First-principles data

Formula  Space group  Case  Method  Remark  Result  experiment
half-Heusler SnAuMg  F-43m  external pressure of 3 GPa  GGA-PBEsol  -  volume 21.3 Å³/atom  SnAuMg (F-43m) at ambient pressure: volume 21.95 Å³/atom (diffraction)
orthorhombic Pb2Cd2CuAu  F222  +1.5% strain applied along the [001] axis  PET-OMAD-S (machine-learned potential)  -  energy relative to the unstrained cell 0.539 meV/atom; uniaxial stress, positive in tension 0.547 GPa  -
zircon-type VTmO4  -  -  GGA-PBE  -  largest spin moment on one atom 1.854 μB  -
tetragonal Ti2GeSi  P4/mmm  -  LDA  -  density of states within about 0.2 eV of the Fermi level 0.596 states/eV per atom; mean Fermi velocity 4.076 10⁵ m/s  -
rhombohedral Al2O3  R-3  +2% strain along the [0001] axis, no transverse cell relaxation  GGA-PBEsol  -  lowest optical phonon at the zone centre (negative if imaginary) 270.4 cm⁻¹; mean electronic relative permittivity 3.162; long-wavelength refractive index (mean over directions) 1.778  unstrained Al2O3 (R-3c): electronic permittivity 3.1 (single crystal, 300 K); unstrained Al2O3 (corundum, R-3c): refractive index 1.77 (298 K)
trigonal ZnHgSe2  P3m1  +2.4% strain applied along the [1-100] axis  PBE0  doubtful: the step to a band edge, which was taken from another method's bands, may not hold here  theoretical smallest direct gap 1.271 eV  -
InGaSeTe  Ima2  +0.75% biaxial strain in the (001) plane  MACE-MPA-0 (machine-learned potential)  -  energy relative to the unstrained cell 0.521 meV/atom; mean in-plane stress, positive in tension 0.370 GPa  -
monoclinic SnSi2O6  C2  -  HSE06@PBE  -  theoretical band gap 5.22 eV  -
monoclinic Mo5W  C2/m  +2% biaxial strain parallel to (100)  r²SCAN  -  volume 16.1 Å³/atom  -
monoclinic Al2GaInSb4  Cm  -1% strain applied along the [001] axis  GGA-PBEsol  -  energy relative to the unstrained cell 0.774 meV/atom; uniaxial stress, positive in tension -0.714 GPa  -
SnGeO4  Cmmm  -  CHGNet 0.3.0 (machine-learned potential)  -  lowest optical phonon at the zone centre (negative if imaginary) 97.51 cm⁻¹  -
PbGeSi14  P-42m  -  GFN1-xTB (tight binding)  -  volume 23.1 Å³/atom  -
tetragonal PbCa2BaO  P4/mmm  +0.5% biaxial strain parallel to (100)  GGA-PBE  -  lattice constant c 5.437 Å; density 5.321 g/cm³; mean distance to the nearest neighbour 2.761 Å; shortest distance from Ca to its first shell of neighbours 2.503 Å; longest distance from Ca to its first shell of neighbours 2.526 Å; strain normal to the (100) plane -0.426 %  -
monoclinic MoBaP2O8  C2/m  -  PBEsol+U  -  magnetic moment 0.17 μB/atom  -
B2 TaRu  -  -  GGA-PBEsol  without LO-TO splitting  highest zone-center phonon 143 cm-1  -
trigonal GeSi4C4Sn  P3m1  -0.75% biaxial strain parallel to (0001)  GFN1-xTB (tight binding)  -  volume 13.4 Å³/atom  -
Ta2WSi6  C222  -  SCAN  -  theoretical band gap 0.00 eV  -
trigonal SnSi4C3Ge2  P3m1  -  r²SCAN  -  density of states within about 0.2 eV of the Fermi level 0.223 states/eV per atom  -
hexagonal NiPdGe  P63/mmc  -  PET-OMat-S (machine-learned potential)  -  lowest optical phonon at the zone centre (negative if imaginary) 33.52 cm⁻¹  -
ZrSi3O8  P3  on the lattice of TiSi3O8  GGA-PBE  -  lowest optical phonon at the zone centre (negative if imaginary) -72.70 cm⁻¹; mean electronic relative permittivity 2.340; long-wavelength refractive index (mean over directions) 1.530; birefringence (extraordinary less ordinary index) -0.009  -
rhombohedral TaLi2AsO6  R-3  -  MACE-MPA-0+D3(BJ) (machine-learned potential)  -  shear modulus (Hill average) 110.3 GPa; Young's modulus (Hill average) 271.9 GPa; elastic constant C11 306.0 GPa; elastic constant C12 64.45 GPa; elastic constant C13 124.2 GPa; elastic constant C33 289.6 GPa  -
ZrGeO4  P-4m2  -  LAK  doubtful: it includes the strain energy of another functional's geometry  formation energy -2.57 eV/atom  -
trigonal Ga2YN3  P-3m1  -  GGA-PBEsol  -  electron effective mass 0.28 m_e  -
monoclinic GeSiP2  Cm  -  WC  -  density of states within about 0.2 eV of the Fermi level 0.193 states/eV per atom; mean Fermi velocity 13.11 10⁵ m/s  -